Simulation summary

Calculations on FePtNi6 (space group P4/mmm) with PBE yield a density of states within about 0.2 eV of the Fermi level of 1.202 states/eV per atom, a spin polarisation near the Fermi level of -62.44 % and a largest spin moment on one atom of 2.843 μB.
Calculations on Ta4C3N (space group Fmm2) (+2.25% shear strain between [100] and [010]) with PBEsol yield a mean distance to the nearest neighbour of 2.215 Å, a shortest distance from N to its first shell of neighbours of 2.216 Å and a longest distance from N to its first shell of neighbours of 2.267 Å.
Calculations on orthorhombic Co$_2$NiSi$_6$ (space group #71) with PBE yield a volume of 12.9 Å³ per atom.
Calculations on monoclinic indium monoselenide with rev-vdW-DF2 yield a volume of 27.3 Å³ per atom.
With rVV10, we obtain for zinc blende indium(III) phosphide (-2.25% uniaxial strain along [110]) (remark: without LO-TO splitting) a highest zone-center phonon of 292 cm⁻¹. Measurements on unstrained InP (zinc blende (B3), F-43m) find a highest zone-centre phonon of 306.9 cm⁻¹ (confocal micro-Raman).
With LDA, we obtain for trigonal Cd$_6$S$_5$Se (space group #156) an elastic Debye temperature of 216.8 K.
Calculations on trigonal MoVS$_3$Se (space group #156) (-1.2% biaxial strain in the (0001) plane) with PBE+D3(BJ) yield a magnetic moment of 0.11 μB per atom.
With rev-vdW-DF2, we obtain for SiC (space group P-6m2) (started as P-6m2) a shear modulus (Hill average) of 61.38 GPa, a Young's modulus (Hill average) of 151.2 GPa, an elastic constant C11 of 521.1 GPa, an elastic constant C12 of 172.1 GPa and an elastic constant C13 of 3.33 GPa. As measured, SiC (6H, P63mc) has a Young's modulus of 401 GPa (ceramic, sintered with 0.6 wt% B and 2 wt% C, 1.9% porosity, 96% 6H, flexure with strain gages). As measured, SiC (phase not stated) has a shear modulus of 168.3 GPa (298 K, sample density 3.128 g/cm3).
Calculations on tetragonal In$_2$GaP$_3$ (space group #119) (-3% biaxial strain in the (001) plane) with PBEsol+D3 yield a volume of 22.6 Å³ per atom.
With LDA, we obtain for orthorhombic CoPdPt$_2$Ni$_4$ (space group #47) a formation energy of -0.04 eV per atom.
With PBE, we obtain for hexagonal Li$_2$AuAgZn$_2$ (space group #187) a density of states within about 0.2 eV of the Fermi level of 0.326 states/eV per atom.
Calculations on hexagonal AgCuN (space group #194) (started as P63mc) with PBEsol yield a volume of 12.5 Å³ per atom.
With r2SCAN, we obtain for In2PAs (space group Pmn21) a bulk modulus of 63 GPa.
Calculations on tetragonal Cd$_6$SnSe$_7$ (space group #139) with PBE yield a density of 6.610 g/cm³, a mean distance to the nearest neighbour of 2.845 Å, a lattice constant a of 4.090 Å, a lattice constant c of 40.42 Å and a mean distance from the Cd site to its 6 nearest neighbours of 2.888 Å.
With PBEsol+D3(BJ), we obtain for rhombohedral ordered Mg$_{0.5}$Zn$_{0.5}$O (space group #160) (-1.2% biaxial strain in the (0001) plane) an electron effective mass of 0.25 electron masses.
With PBE, we obtain for tetragonal K$_3$Cd$_2$Cl$_7$ (space group #139) (-1.5% biaxial strain in the (100) plane) an energy relative to the unstrained cell of 2.563 meV/atom and a mean in-plane stress, positive in tension of -0.784 GPa.
Calculations on monoclinic ordered Sc$_{0.5}$In$_{0.5}$N (space group #5) with WC yield a calculated band gap of 1.07 eV.
Calculations on InGaPAs (space group P3m1) (+3% biaxial strain in the (0001) plane) with PBE yield an energy relative to the unstrained cell of 16.83 meV/atom and a mean in-plane stress, positive in tension of 3.458 GPa.
Calculations on MgZnSe2 (space group R3m) with LDA yield a lattice constant a of 4.029 Å, a lattice constant c of 19.90 Å, a density of 4.409 g/cm³ and a mean distance to the nearest neighbour of 2.440 Å.
With PBE, we obtain for rhombohedral CdSnO$_3$ (cadmium metastannate) (space group #155) (+2% biaxial strain in the (11-20) plane) an energy relative to the unstrained cell of 5.525 meV/atom and a mean in-plane stress, positive in tension of 3.372 GPa.
Calculations on rhombohedral SnGeSeTe (space group #160) (+1% uniaxial strain along [0001]) with PBE yield a lowest optical phonon at the zone centre (negative if imaginary) of 55.91 cm⁻¹.
With LDA, we obtain for cubic zirconium dioxide (space group #225) a formation energy of -4.01 eV per atom. When ZrO2 (monoclinic, P21/c) is measured, the formation enthalpy is -1100 kJ/mol (298 K).
Calculations on tetragonal Mn$_4$Sn$_2$P (space group #140) with PBE yield a magnetic moment of 1.34 μB per atom.
Calculations on rhombohedral AgAl$_3$ (space group #166) (on the lattice of NiAl3) with PBE (remark: doubtful) yield a density of states within about 0.2 eV of the Fermi level of 0.399 states/eV per atom.